Simulation summary

RPBE run on CoPt3 (Pm-3m, no. 221) finished: elastic constant C33 = 299 GPa, elastic constant C44 = 103 GPa, elastic constant C66 = 103 GPa [observed: C44 = 102 GPa (L12 ordered (Cu3Au type), single crystal, 300 K, inelastic neutron scattering)]
SCAN run on B2 RuAl finished: elastic constant C33 = 378 GPa, elastic constant C44 = 139 GPa, elastic constant C66 = 139 GPa
LAK run on Ta4AlC3 MAX phase finished: elastic constant C33 = 394 GPa, elastic constant C44 = 184 GPa, elastic constant C66 = 151 GPa
optB86b-vdW run on LaFe4Sb12 (Im-3) finished: elastic constant C33 = 201 GPa, elastic constant C44 = 47.5 GPa, elastic constant C66 = 47.5 GPa
r²SCAN+rVV10 run on sylvanite AgAuTe4 finished: elastic constant C33 = 87.9 GPa, elastic constant C44 = 16.8 GPa, elastic constant C66 = 29.3 GPa
LAK run on SrIn2As2 (P63/mmc, no. 194) finished: elastic constant C33 = 86.4 GPa, elastic constant C44 = 33.4 GPa, elastic constant C66 = 35.6 GPa
r2SCAN run on ZnSO4·7H2O (P212121, no. 19) finished: elastic constant C33 = 35.8 GPa, elastic constant C44 = 11.6 GPa, elastic constant C66 = 18.8 GPa
MS2 run on rock-salt HfN (Fm-3m) finished: elastic constant C33 = 646 GPa, elastic constant C44 = 117 GPa, elastic constant C66 = 117 GPa [observed: C44 = 150 GPa (295 K, neutron scattering)]
BLYP run on uvarovite (Ca3Cr2Si3O12) finished: elastic constant C33 = 265 GPa, elastic constant C44 = 76.5 GPa, elastic constant C66 = 76.5 GPa [observed: C44 = 84 GPa (uvarovite, garnet, single crystal, 298 K)]
optB88-vdW run on matlockite-type PbBrF finished: elastic constant C33 = 43.9 GPa, elastic constant C44 = 19.6 GPa, elastic constant C66 = 29.2 GPa
revPBE run on kagome-staircase Ni3V2O8 finished: elastic constant C33 = 201 GPa, elastic constant C44 = 58.0 GPa, elastic constant C66 = 54.0 GPa
vdW-DF-cx run on wurtzite BeO finished: elastic constant C33 = 465 GPa, elastic constant C44 = 136 GPa, elastic constant C66 = 155 GPa [observed: C33 = 494 GPa (bromellite, 298 K), C44 = 147.7 GPa (single crystal, 300 K), C66 = 167 GPa (from X-ray data)]
optB88-vdW run on Os (P63/mmc) finished: elastic constant C33 = 803 GPa, elastic constant C44 = 245 GPa, elastic constant C66 = 246 GPa [observed: C33 = 819.9 GPa (single crystal, 300 K), C44 = 259.2 GPa (single crystal, 300 K), C66 = 268 GPa (single crystal)]
RPBE run on rock-salt SrTe (Fm-3m) finished: elastic constant C33 = 64.6 GPa, elastic constant C44 = 14.6 GPa, elastic constant C66 = 14.6 GPa
SCAN run on beta-Mo2N finished: elastic constant C33 = 452 GPa, elastic constant C44 = 47.0 GPa, elastic constant C66 = 166 GPa
optB88-vdW run on Mn3Al2Si3O12 (Ia-3d, no. 230) finished: elastic constant C33 = 285 GPa, elastic constant C44 = 81.9 GPa, elastic constant C66 = 81.9 GPa [observed: C44 = 95.2 GPa (spessartite, garnet, single crystal, 298 K, 95 mol% spessartite)]
revPBE+D3 run on face-centered cubic Ir finished: elastic constant C33 = 650 GPa, elastic constant C44 = 297 GPa, elastic constant C66 = 297 GPa [observed: C44 = 256 GPa (fcc, 298 K)]
PBEsol run on CuCrO2 (R-3m) finished: elastic constant C33 = 508 GPa, elastic constant C44 = 34.2 GPa, elastic constant C66 = 53.5 GPa [observed: C33 = 470 GPa (experimental value quoted from Aktas et al.)]
vdW-DF-cx run on Cs2CuCl4 (Pnma, no. 62) finished: elastic constant C33 = 24.2 GPa, elastic constant C44 = 1.9 GPa, elastic constant C66 = 3.8 GPa
revPBE+D3 run on YbAgGe (P-62m, no. 189) finished: elastic constant C33 = 108 GPa, elastic constant C44 = 61.1 GPa, elastic constant C66 = 37.3 GPa [observed: C33 = 39.7 GPa (hexagonal, single crystal, 4.2 K, zero field, ultrasonic phase comparison), C44 = 34.4 GPa (single crystal, 4.2 K, zero magnetic field, ultrasonic phase comparison), C66 = 25 GPa (ZrNiAl type, single crystal, 4.2 K, ultrasonic phase comparison)]
vdW-DF2 run on γ-TiAl finished: elastic constant C33 = 159 GPa, elastic constant C44 = 99.8 GPa, elastic constant C66 = 39.3 GPa
HSEsol run on W (Im-3m) finished: elastic constant C33 = 619 GPa, elastic constant C44 = 176 GPa, elastic constant C66 = 176 GPa [observed: C44 = 161 GPa (cubic, single crystal, 298 K, adiabatic)]
rVV10 run on cubic CaF2 finished: elastic constant C33 = 164 GPa, elastic constant C44 = 32.1 GPa, elastic constant C66 = 32.1 GPa [observed: C44 = 34.7 GPa (cubic, single crystal, 298 K), C66 = 33.8 GPa (fluorite, single crystal)]
HSE06 run on NiSO4·H2O (C2/c, no. 15) finished: elastic constant C33 = 93.4 GPa, elastic constant C44 = 35.2 GPa, elastic constant C66 = 35.6 GPa